First-principles data

- beta-indium(II) selenide: HSE06+D3(BJ) theoretical widest gap near the Fermi level 1.225 eV, theoretical gap between filled and empty levels 1.225 eV; vs expt.: band gap = 1.34 eV (single crystal, 17 K, optical absorption edge)
- strontium monoaluminate (SrAl2O4) (space group P6_3, #173): MS-PBEl theoretical widest gap near the Fermi level 4.778 eV, theoretical gap between filled and empty levels 4.778 eV; vs expt.: SrAl2O4 (P21): optical gap = 6.5 eV (onset of fundamental absorption in VUV spectra)
- Sn3HfO8 (space group Cm, #8), neutral V_O defect (site 6 of 8), periodic cell with 36 atoms: DFT-HSE06 theoretical widest gap near the Fermi level 2.466 eV, theoretical gap between filled and empty levels 2.466 eV
- Al6InScN8 (space group C2/m, #12): DFT-HSE06 theoretical widest gap near the Fermi level 3.211 eV, theoretical gap between filled and empty levels 3.211 eV
- HfLi2Cs2Se4 (space group C222, #21), neutral Hf_i defect, periodic cell with 36 atoms: DFT-HSE06 theoretical widest gap near the Fermi level 2.313 eV, theoretical gap between filled and empty levels 0.733 eV
- Ga7AlSb8 (space group Pmm2), neutral Ga vacancy (site 2 of 5), 32-atom cell: mBEEF theoretical widest gap near the Fermi level 0.205 eV, theoretical gap between filled and empty levels 0.000 eV
- Cs2AuH5 (space group I4mm), Ba substituting for Cs, 1 in 8: r2SCANh theoretical widest gap near the Fermi level 1.556 eV, theoretical gap between filled and empty levels 0.000 eV
- chalcopyrite silver thioaluminate, neutral V_Al defect, periodic cell with 40 atoms: DFT-r2SCAN (remark: doubtful: the moment doesn't fit the electron count, so bands are partly filled on this k-mesh) theoretical widest gap near the Fermi level 2.348 eV, theoretical gap between filled and empty levels 0.000 eV; vs expt.: undoped AgAlS2 (I-42d): band gap = 3.13 eV (single crystal, room-temperature gap)
- GaInSc2N4 (space group R3m, #160), Cd_In defect, site fraction 1/4: DFT-HSE06 theoretical widest gap near the Fermi level 1.964 eV, theoretical gap between filled and empty levels 0.000 eV
- La2SrO4 (space group Fd-3m, #227), P_O defect, site fraction 1/16: PBEsol+D3 theoretical widest gap near the Fermi level 1.975 eV, theoretical gap between filled and empty levels 0.053 eV
- InLiFr2Cl6 (space group Fm-3m, #225), neutral V_Fr defect, periodic cell with 30 atoms: DFT-HSE06 theoretical widest gap near the Fermi level 3.998 eV, theoretical gap between filled and empty levels 0.000 eV, largest spin moment on one atom 0.087 μB
- HP2-SiS2 (space group P21/c), Rh substituting for Si (site 3 of 3), 1 in 12: DD-RSH-CAM theoretical widest gap near the Fermi level 2.480 eV, theoretical gap between filled and empty levels 2.480 eV, net spin moment of the cell 1 μB, largest spin moment on one atom 0.638 μB
- Cd3Zn2S3Te2 (space group I-4m2): DFT-PBEsol theoretical widest gap near the Fermi level 0.550 eV, theoretical gap between filled and empty levels 0.550 eV
- MgCdGe2P4 (space group I-4), Si substituting for P, 1 in 16: DFT-HSE06 theoretical widest gap near the Fermi level 0.953 eV, theoretical gap between filled and empty levels 0.798 eV, net spin moment of the cell 1 μB, largest spin moment on one atom 0.284 μB
- rubidium tetracyanoborate (RbBC4N4) (space group I4_1/a, #88), Si_B defect, site fraction 1/4: DFT-r2SCAN theoretical widest gap near the Fermi level 3.997 eV, theoretical gap between filled and empty levels 1.155 eV
- glaserite-type Mo2NaK3O8 (space group P-3m1, #164), neutral V_O defect (2-fold site), periodic cell with 42 atoms: DFT-HSE06 theoretical widest gap near the Fermi level 3.209 eV, theoretical gap between filled and empty levels 3.209 eV
- tellurium(IV) iodide (TeI4) (space group P-1, #2): HSE06+D3(BJ) theoretical widest gap near the Fermi level 2.142 eV, theoretical gap between filled and empty levels 2.142 eV
- AgCN4H4 (space group P-1, #2), Hg_Ag defect, site fraction 1/4: HSE06+D3(BJ) theoretical widest gap near the Fermi level 2.440 eV, theoretical gap between filled and empty levels 0.000 eV
- zinc orthosilicate (Zn2SiO4) (space group R-3, #148), Au_Zn defect (site 1 of 2), site fraction 1/12: DFT-HSE06 theoretical widest gap near the Fermi level 1.988 eV, theoretical gap between filled and empty levels 1.825 eV, net spin moment of the cell 1 μB, largest spin moment on one atom 0.436 μB; vs expt.: undoped Zn2SiO4 (willemite, R-3): band gap = 5.4 eV
- SnGeTe2 (space group C2, #5), neutral V_Sn defect (site 3 of 3), periodic cell with 36 atoms: DFT-HSE06 theoretical widest gap near the Fermi level 0.576 eV, theoretical gap between filled and empty levels 0.000 eV
- HgCd3Te4 (space group Pmm2, #25): GW (G0W0@r2SCAN) theoretical widest gap near the Fermi level 0.899 eV, theoretical gap between filled and empty levels 0.899 eV; vs expt.: Cd0.75Hg0.25Te (alloy, F-43m): optical gap = 1.03 eV (film, electrodeposited, annealed at 300 C, optical absorption)
- CaSr3O4 (space group Cmmm, #65), Cd_Ca defect, site fraction 1/4: DSH theoretical widest gap near the Fermi level 6.132 eV, theoretical gap between filled and empty levels 6.132 eV
- thortveitite-type scandium digermanate, Li_Ge defect, site fraction 1/6: HISS (remark: doubtful) theoretical widest gap near the Fermi level 3.790 eV
- Ga4ZnMgO8 (space group C2/m, #12): DFT-HSE06 theoretical widest gap near the Fermi level 3.667 eV, theoretical gap between filled and empty levels 3.667 eV; vs expt.: Ga4ZnMgO8 (alloy, Fd-3m): band gap = 4.75 eV (optical absorption)
- tungstia (WO3) (space group P-42_1m, #113), Co_W defect, site fraction 1/8: DFT-PBEsol (remark: doubtful: the moment doesn't fit the electron count, so bands are partly filled on this k-mesh) theoretical widest gap near the Fermi level 0.343 eV, theoretical gap between filled and empty levels 0.000 eV; vs expt.: undoped WO3 (monoclinic, P21/c): band gap = 2.8 eV
- PtSn2S3Se3 (space group P3m1, #156), Ga_Sn defect (site 1 of 2), x_Ga = 12.5%: HSE06+D3(BJ) (remark: doubtful) theoretical widest gap near the Fermi level 0.456 eV, net spin moment of the cell 0.500 μB, largest spin moment on one atom 0.119 μB
- NbSc2LiN4 (space group Fmm2, #42): HISS theoretical widest gap near the Fermi level 2.075 eV, theoretical gap between filled and empty levels 2.075 eV
- strontium selenite (SrSeO3) (space group Pnma, #62), S_Se defect, site fraction 1/8: WC theoretical widest gap near the Fermi level 3.709 eV, theoretical gap between filled and empty levels 3.709 eV
- MgBa2S2I2 (space group I4/mmm, #139), Te_I defect, site fraction 1/18: TM theoretical widest gap near the Fermi level 2.410 eV, theoretical gap between filled and empty levels 0.000 eV
- Ta2Cu3Tl3S8 (space group P1, #1), As_S defect (site 1 of 4), site fraction 1/16: HSEsol theoretical widest gap near the Fermi level 1.613 eV, theoretical gap between filled and empty levels 0.933 eV, net spin moment of the cell 1 μB, largest spin moment on one atom 0.263 μB
- AlBN2 (space group P-4m2, #115), neutral V_B defect, periodic cell with 32 atoms: r2SCAN0 (remark: doubtful: a hybrid seldom loses a moment, so this one has probably kept a false state from its start) theoretical widest gap near the Fermi level 2.235 eV, theoretical gap between filled and empty levels 0.000 eV, net spin moment of the cell 0.000 μB, largest spin moment on one atom 0.000 μB
- wolframite-type ScTaO4 (space group P2/c), As substituting for O (next to 2 Sc and 1 Ta), 1 in 16: CAM-B3LYP theoretical widest gap near the Fermi level 4.591 eV, theoretical gap between filled and empty levels 4.591 eV, net spin moment of the cell 1 μB, largest spin moment on one atom 0.425 μB